Calculations on holes in monoclinic Bi1 F8 Ta1 (P2_1/m, No. 11) with HSE06 + spin-orbit coupling (remark: The holes are so heavy that they may hop rather than move in bands, which the calculation assumes) yield a Seebeck coefficient at 300 K and a carrier concentration of 1e+18 cm⁻³ of 722 uV/K, a Seebeck coefficient at 300 K and a carrier concentration of 1e+19 cm⁻³ of 523 uV/K, a Seebeck coefficient at 300 K and a carrier concentration of 1e+20 cm⁻³ of 326 uV/K and a Seebeck coefficient at 300 K and a carrier concentration of 1e+21 cm⁻³ of 136 uV/K.
With r²SCAN, we obtain for orthorhombic Ga2 Ru1 (Fddd, No. 70) an avg. on-site spring constant k of Ru of 211 N/m and an avg. on-site spring constant k of Ga of 148 N/m.
In experiments on SiP2 (Pa-3), the volume is 15.36 Å³/atom (diffraction). Calculations on orthorhombic silicon diphosphide (Pnma, No. 62) with r2SCAN+rVV10 yield an atomic volume of 20.6 Å³ per atom.
Calculations on holes in rhombohedral Al1 B6 O18 Sr6 Y1 (R-3, No. 148) with r2SCAN + spin-orbit coupling (remark: The holes are so heavy that they may hop rather than move in bands, which the calculation assumes) yield a Seebeck coefficient at 300 K and a carrier concentration of 1e+18 cm⁻³ of 791 uV/K, a Seebeck coefficient at 300 K and a carrier concentration of 1e+19 cm⁻³ of 592 uV/K, a Seebeck coefficient at 300 K and a carrier concentration of 1e+20 cm⁻³ of 394 uV/K and a Seebeck coefficient at 300 K and a carrier concentration of 1e+21 cm⁻³ of 195 uV/K.
With r²SCAN, we obtain for tetragonal magnesium dicarbide (MgC2) (P4_2/mnm, No. 136) a theoretical minimum direct band gap of 3.26 eV.
Calculations on tetragonal Ca5 Si3 (I4/mcm, No. 140) with r²SCAN yield an avg. on-site spring constant k of Ca of 64 N/m and an avg. on-site spring constant k of Si of 84 N/m.
Calculations on ZrNiGe half-Heusler with r²SCAN yield a root-mean-square displacement of Zr along one axis at 0 K of 0.033 Å, a root-mean-square displacement of Ni along one axis at 0 K of 0.039 Å and a root-mean-square displacement of Ge along one axis at 0 K of 0.037 Å.
Calculations on monoclinic Al1 O12 Ru2 Sr6 (C2/m, No. 12) with r²SCAN yield a root-mean-square displacement of strontium atoms along a at 298 K of 0.082 Å, a Sr rms displacement from equilibrium along b, ⟨u_b²⟩^(1/2), at 298 K of 0.083 Å, a root-mean-square displacement of strontium along the c axis at 298 K of 0.069 Å, a root-mean-square displacement of aluminum atoms along a at 298 K of 0.061 Å, an Al rms displacement from equilibrium along b, ⟨u_b²⟩^(1/2), at 298 K of 0.061 Å and a root-mean-square displacement of aluminum along the c axis at 298 K of 0.067 Å.
Calculations on IrF4 (Fdd2) (at 300 K) with r²SCAN yield a κL of 4.5 W/m-K, a κ_lat without phonon-isotope scattering of 4.5 W/m-K, a lattice thermal conductivity κL for 100 nm grains of 3.0 W/m-K, a thermal diffusivity of the lattice of 1.7 mm²/s, a CV/V of 2.61 MJ/(m³ K) and a heat-capacity-weighted relative anharmonic linewidth (% of phonon frequency) of 2.5.
With r2SCAN+rVV10, we obtain for orthorhombic hafnium trisulphide (HfS3) (Cmcm, No. 63) a dν/dP of the highest-wavenumber mode of -1.2 cm-1/GPa, a mode Grüneisen parameter of the highest-frequency phonon of -0.08, a lowest mode Grüneisen parameter γi, excluding modes below 50 cm-1 of -0.5 and a B of 36 GPa.
Calculations on electrons in BaPbSi2O6 (Cmcm) with r2SCAN + spin-orbit coupling yield a largest ratio of power factor to scattering time at 300 K of 11 ×10¹⁰ W/(m K² s), a largest ratio of power factor to scattering time at 600 K of 18 ×10¹⁰ W/(m K² s) and a largest ratio of power factor to scattering time at 900 K of 23 ×10¹⁰ W/(m K² s).
With r2SCAN+rVV10, we obtain for MgSb2F12 (C2) (at 300 K) a lattice thermal conductivity along the a axis of 2.3 W/m-K.
Calculations on trigonal Ca2 Ga2 S3 Se2 (P-3m1, No. 164) with r2SCAN + spin-orbit coupling yield an intrinsic carrier density at 900 K of 1.5e+16 cm^-3.
Calculations on tetragonal Ag2 Mg1 S4 Ti1 (I-4, No. 82) with r²SCAN yield a root-mean-square displacement of Ag along one axis at 298 K of 0.189 Å, a root-mean-square displacement of Mg along one axis at 298 K of 0.141 Å, a root-mean-square displacement of Ti along one axis at 298 K of 0.112 Å and a root-mean-square displacement of S along one axis at 298 K of 0.138 Å.
Calculations on monoclinic Ag1 F5 Se1 (Cc, No. 9) with r²SCAN yield a Kurtz–Perry effective second-harmonic generation coefficient dKP of 0.52 pm/V, a maximum SHG coefficient d for parallel pump and harmonic polarizations of 1.04 pm/V and a nonlinear optical Miller delta δM of 0.118 pm/V.
With GGA-PBEsol, we obtain for cubic Al3 B6 Co20 (Fm-3m, No. 225) a majority-spin plasma energy of 1.4 eV, an e–ph coupling parameter λ_maj of majority-spin electrons of 0.15, a majority-spin transport electron-phonon coupling constant of 0.16, a plasma frequency of the minority-spin carriers of 1.3 eV, a minority-spin electronic density of states N_↓(EF) of 0.85 per eV per atom and an electron-phonon mass enhancement parameter λ of minority-spin carriers of 0.63.
With r²SCAN, we obtain for trigonal As2 O6 Sr1 (P-31m, No. 162) (at 600 K) a lattice thermal conductivity along the a axis of 7.9 W/m-K, a κ_lat (b axis) of 7.9 W/m-K and a lattice part of the thermal conductivity along c of 3.3 W/m-K.
With r²SCAN, we obtain for AlSiO3(OH) phase Egg (at 300 K) a κL of 16 W/m-K, a κ_lat without phonon-isotope scattering of 16 W/m-K, a lattice thermal conductivity κL for 100 nm grains of 11 W/m-K, a thermal diffusivity of the lattice of 5.6 mm²/s, a CV/V of 2.89 MJ/(m³ K) and a heat-capacity-weighted relative anharmonic linewidth (% of phonon frequency) of 0.88.
Calculations on hexagonal Al1 S7 V1 Y3 (P6_3, No. 173) with r2SCAN and HSE06 yield a stiffness coefficient c11 of 115 GPa, a stiffness coefficient c12 of 33.1 GPa, a stiffness coefficient c13 of 45.5 GPa, a stiffness coefficient c33 of 114 GPa and a stiffness coefficient c44 of 44.6 GPa.
With HSE06 + spin-orbit coupling, we obtain for triclinic Cu4 Mo5 O17 (P-1, No. 2) (remark: The electrons are so heavy that they may hop rather than move in bands, which the calculation assumes) an undoped electrical conductivity over relaxation time at 900 K of 0.00015 ×10¹⁸ per Ω m s.
With r2SCAN+rVV10, we obtain for 3R-zirconium(II) chloride (at 600 K) a phonon thermal conductivity in the a direction inside one 100 nm grain of 12 W/m-K, a phonon thermal conductivity in the b direction inside one 100 nm grain of 12 W/m-K and a single-grain lattice thermal conductivity κl (c axis, 100 nm grain) of 0.57 W/m-K.
With HSE06 + spin-orbit coupling, we obtain for electrons in As (Cmce) a Seebeck coefficient at 900 K and a carrier concentration of 1e+18 cm⁻³ of -123 uV/K, a Seebeck coefficient at 900 K and a carrier concentration of 1e+19 cm⁻³ of -246 uV/K, a Seebeck coefficient at 900 K and a carrier concentration of 1e+20 cm⁻³ of -190 uV/K and a Seebeck coefficient at 900 K and a carrier concentration of 1e+21 cm⁻³ of -96 uV/K.
Calculations on holes in hexagonal Ca2 Cu1 Mg2 P3 (P6_3/mmc, No. 194) with r2SCAN + spin-orbit coupling (remark: The undoped crystal's own electrons and holes change the coefficient by 10 μV/K or more up to 10¹⁹ per cm³ at 900 K, and the second set's often at heavier doping and lower temperature too. Those values hang on the gap, and on giving electrons and holes the same relaxation time. r2SCAN usually makes a gap too narrow. HSE06 gives these bands a gap of 1.15 eV) yield a Seebeck coefficient at 900 K and a carrier concentration of 1e+18 cm⁻³ of 184 uV/K, a Seebeck coefficient at 900 K and a carrier concentration of 1e+19 cm⁻³ of 391 uV/K, a Seebeck coefficient at 900 K and a carrier concentration of 1e+20 cm⁻³ of 213 uV/K and a Seebeck coefficient at 900 K and a carrier concentration of 1e+21 cm⁻³ of 45 uV/K.
With r²SCAN, we obtain for rhombohedral Al2 O7 Sb2 Sr1 (R32, No. 155) (remark: signs depend on the cell's orientation) a NLO coefficient d11 of -2.51 pm/V.